First-principles data

YAg3C (Pm-3m)
functional: LDA
formation energy per atom: 0.51 eV atom⁻¹

BaPbZr2O6 (Pmm2, No. 25), -3.6% uniaxial strain parallel to [100]
functional: GW (G0W0@PBE)
theoretical minimum direct energy gap: 4.854 eV

C2Si (P3m1, No. 156), (0001) plane strained biaxially by -2.4%
functional: CHGNet 0.3.0 (machine-learned potential)
V/N: 8.4 Å^3/atom

orthorhombic magnesium silicon nitride, +1.2% shear, axes [001] and [010]
functional: PBEsol
electron effective mass: 0.35 m₀

SnMoCl4 (P2/m, No. 10)
functional: r²SCAN+rVV10
magnetic moment: 0.39 Bohr magnetons per atom

Y3AlP4 (Pm-3m, No. 221)
functional: PET-MAD-S 1.6 (machine-learned potential)
frequency of the lowest Γ-point optical mode (negative values denote imaginary frequencies): -157.1 cm^-1

CaNi5 (P6/mmm, No. 191)
functional: SevenNet-l3i5 (machine-learned potential)
formation energy per atom: -0.13 eV atom⁻¹

ordered InGa0.5Al0.5O3 (R3, No. 146), +2% uniaxial strain parallel to [0001]
functional: optB88-vdW
theoretical minimum direct energy gap: 2.205 eV

Ba2NiWO6 (Fm-3m)
functional: PBEsol
formation energy per atom: -2.41 eV atom⁻¹

silica (SiO2) (P6_222, No. 180), -0.5% uniaxial strain parallel to [0001]
functional: PBE0@PBE
theoretical minimum direct energy gap: 8.355 eV
experiment: unstrained SiO2 (P42/mnm): optical gap 8.75 eV (single crystal, 290 K, optical absorption threshold)

Ni4SiPd3 (Pm), on the lattice of Ni4SiGe3
functional: PBEsol
mean distance to the closest neighbouring atom: 2.337 Å
d_avg (Pd site to first-shell neighbours): 2.529 Å

sulfur (S) (Pm-3m, No. 221)
functional: r2SCAN
density of states N(E) averaged over approximately EF ± 0.2 eV: 0.440 states/eV per atom
elastic stiffness constant C44: 13.37 GPa

Al5P2As2Sb (I-4m2)
functional: PBE
remark: doubtful: it includes the strain energy of another functional's geometry
formation energy per atom: -0.44 eV atom⁻¹

GeSi3C (R3m, No. 160), (0001) plane strained biaxially by +3.6%
functional: PBE
relative change in the (0001) interplanar spacing: -1.261 %

TiSi3O8 (Fmm2, No. 42)
functional: r2SCAN
formation energy per atom: -3.07 eV atom⁻¹

ordered Zr0.25Ti0.75O2 (Cmmm, No. 65), (010) plane strained biaxially by -1.6%
functional: rigid-ion Morse (force field)
V/N: 10.8 Å^3/atom

ordered Mg0.5Cd0.5Si0.5Ge0.5O3 (R3, No. 146), +2.25% biaxial (0001) strain at constant perpendicular cell length
functional: PBE
remark: doubtful
hole conductivity effective mass (directional harmonic mean): 2.481 m₀

Y2NP (R-3m, No. 166), +0.8% uniaxial strain parallel to [1-100]
functional: PET-OMAD-S (machine-learned potential)
ΔE vs. the undeformed cell: 0.500 meV per atom
uniaxial stress (+ tensile, − compressive): 1.180 GPa

GaPN2O (Cm, No. 8), (001) plane strained biaxially by +3%
functional: PBEsol
V/N: 12.4 Å^3/atom

NaHSeO4 (P21/c), on the lattice of NaHSO4
functional: r2SCAN
theoretical minimum direct energy gap: 4.581 eV

Lu2ScAlO6 (I4/m, No. 87), at 8 gigapascals
functional: PBEsol
electron effective mass: 0.89 m₀

K2NaBiF6 (P4/mmm, No. 123), at 6 gigapascals
functional: PBEsol
unit cell dimension a: 4.365 Å
unit-cell parameter c: 8.669 Å
calculated density: 4.264 g/cc
mean distance to the closest neighbouring atom: 2.272 Å
shortest Na–X distance (X in the first shell): 2.167 Å
largest Na–ligand distance in the first coordination shell: 2.183 Å

CoNi3Al4 (P4/mmm, No. 123), at 6 gigapascals
functional: rSCAN
density of states N(E) averaged over approximately EF ± 0.2 eV: 0.415 states/eV per atom

AlPS2Te2 (C2, No. 5), +3% biaxial (001) strain at constant perpendicular cell length
functional: HSE06
theoretical E_gap: 1.23 eV